[r²SCAN] trigonal B2PSb (P3m1, trigonal): C33 = 362.4 GPa, C44 = 95.54 GPa, Hill-averaged Poisson ratio = 0.149, empirically estimated Vickers hardness = 17.71 GPa, polycrystalline longitudinal sound velocity = 7.629 km s⁻¹, shear sound speed (polycrystalline) = 4.897 km s⁻¹
[r²SCAN] monoclinic Ca2CrSbO6 (C2/m, monoclinic), up-up-down spin configuration: largest on-site spin moment = 2.810 Bohr magnetons, ΔE relative to the FM-initialised state = 4.682 meV per Cr atom [experiment: Ca2CrSbO6 (P21/c): ordered moment 2.6 μB (for Cr, low-temperature neutron powder diffraction)]
[MACE-MPA-0 (machine-learned potential)] monoclinic Mg2Cd2ZnO5 (Cm, monoclinic): bulk modulus = 99 GPa
[r²SCAN] La2Cr2C3 (C2/m): crystal density = 6.704 g/cm3, mean nearest-neighbor separation = 2.114 Å, unit-cell parameter a = 10.43 Å, b-axis lattice constant = 3.510 Å, c = 6.669 Å, lattice angle β of the conventional cell = 122.0 °
[GGA-PBEsol] rhombohedral AuNbN2 (R-3m, rhombohedral): arithmetic mean of the Voigt and Reuss shear moduli = 70.44 GPa, Young's modulus (Voigt–Reuss–Hill average) = 190.6 GPa, C11 = 343.8 GPa, C12 = 102.3 GPa, C13 = 143.4 GPa, C33 = 526.0 GPa
[MACE-MPA-0 (machine-learned potential)] tetragonal Sc2AuIn8 (P4/mmm, tetragonal): C44 = 10.42 GPa, Hill-averaged Poisson ratio = 0.390, polycrystalline longitudinal sound velocity = 3.244 km s⁻¹, shear sound speed (polycrystalline) = 1.377 km s⁻¹, Debye temperature derived from elastic moduli = 160.8 K
[r²SCAN] cubic SrIn3 (Pm-3m, cubic) (remark: doubtful): density of states within about 0.2 eV of the Fermi energy = 0.498 states/eV per atom, average Fermi velocity = 8.386 10⁵ m/s
[HSE] trigonal Fe9Al2Zn (P-3m1, trigonal): density of states within about 0.4 eV of the Fermi energy = 0.454 states/eV per atom, DOS spin polarization near EF = -47.24 %, largest on-site spin moment = 3.087 Bohr magnetons
[WC] tetragonal Cu5Al4 (I4/mmm, tetragonal): density of states within about 0.2 eV of the Fermi energy = 0.332 states/eV per atom
[r²SCAN] orthorhombic W2TiVO8 (Cmmm, orthorhombic) (remark: not the ground state): E_f = -2.57 eV per atom
[r2SCAN+D3(BJ)] cubic Xe (Fm-3m, cubic): hole effective mass (harmonic mean over directions) = 1.521 m0
[HSE06+D3] tetragonal CHN (I4mm), at 2 GPa: me* = 0.89 m0
[rMS-RPBEl] tetragonal Mn3N2 (I4/mmm, tetragonal), +3% [001] uniaxial strain (remark: not the ground state): calculated bandgap = 0.00 eV
[MACE-MPA-0 (machine-learned potential)] Ag2Sb2MnSe6 (C2), C2 order with 44% unlike pairs: E_f = -0.25 eV per atom
[r2SCAN+rVV10] cubic MoS2 (Pa-3, cubic), under 2 GPa: density of states within about 0.4 eV of the Fermi energy = 0.155 states/eV per atom, largest on-site spin moment = 2.079 Bohr magnetons, enthalpy relative to the 1T phase = 172.7 meV atom⁻¹
[HSE] chalcopyrite CuAlS2 (I-42d, tetragonal), under biaxial strain of -0.5% in the (001) plane: calculated bandgap = 3.22 eV [experiment: unstrained CuAlS2 (chalcopyrite, I-42d): band gap 3.5 eV (298 K)]
[rSCAN] tetragonal PtS, under biaxial strain of -1.5% in the (001) plane: average volume per atom = 18.3 A^3/atom [experiment: unstrained PtS (P42/mmc): volume 18.36 Å³/atom (diffraction)]
[GGA-PBEsol] Na2AlH5 (P4/mmm), +2.4% biaxial strain in the (110) plane: average volume per atom = 12.3 A^3/atom
[GGA-PBEsol] tetragonal K2VI5Br (I4mm, tetragonal): E_f = -1.09 eV per atom
[r2SCAN+rVV10] orthorhombic Pb3CdSe4 (Amm2, orthorhombic), under 4 GPa: unit-cell parameter a = 8.590 Å, b-axis lattice constant = 4.051 Å, c = 11.61 Å, crystal density = 8.627 g/cm3, mean nearest-neighbor separation = 2.781 Å, min. Se–1NN distance = 2.656 Å
[HSEsol] monoclinic PAs3Te6 (P21/m, monoclinic): calculated min. direct gap = 0.480 eV
[SG4] orthorhombic V3PtB4 (Pmmm, orthorhombic): density of states within about 0.2 eV of the Fermi energy = 0.802 states/eV per atom
[GGA-PBEsol] Zr10CrW (P-1): average volume per atom = 20.6 A^3/atom
[HISS+SOC] trigonal TaNbW2Co8 (P3m1, trigonal), uniaxially strained by -4.5% along [1-100], zero transverse strain: density of states within about 0.4 eV of the Fermi energy = 0.616 states/eV per atom
[r²SCAN] trigonal Hf3TiSe7Te (P3m1, trigonal), at the lattice parameters of Hf3ZrSe7Te: density of states within about 0.4 eV of the Fermi energy = 0.213 states/eV per atom
[MACE-MPA-0 (machine-learned potential)] orthorhombic Al2InAs3 (Cmc21, orthorhombic), +1.5% [001] uniaxial strain: average volume per atom = 25.5 A^3/atom
[evGW@r2SCAN] monoclinic Ca2LaNbO6 (C2/m, monoclinic), at the lattice parameters of Sr2LaNbO6: calculated bandgap = 5.25 eV
[r2SCAN+SOC] cubic CeGa (Pm-3m, cubic): density of states within about 0.2 eV of the Fermi energy = 0.673 states/eV per atom, largest on-site spin moment = 0.789 Bohr magnetons, magnitude of the largest atomic orbital magnetic moment = 0.171 Bohr magnetons
[HSE] orthorhombic FeMn2Si2 (Immm, orthorhombic), at the lattice parameters of FeTi2Si2: magnetic moment per atom = 1.85 Bohr magnetons per atom
[rev-vdW-DF2] trigonal Zr2STe3 (P-3m1, trigonal): density of states within about 0.4 eV of the Fermi energy = 0.303 states/eV per atom
[HSE] trigonal Nb3CrAl2C2 (P3m1, trigonal): E_f = -0.38 eV per atom
[r2SCAN+rVV10] cubic Ba2CrNbO6 (Fm-3m, cubic), -1.6% [111] uniaxial strain (remark: not the ground state): largest on-site spin moment = 2.748 Bohr magnetons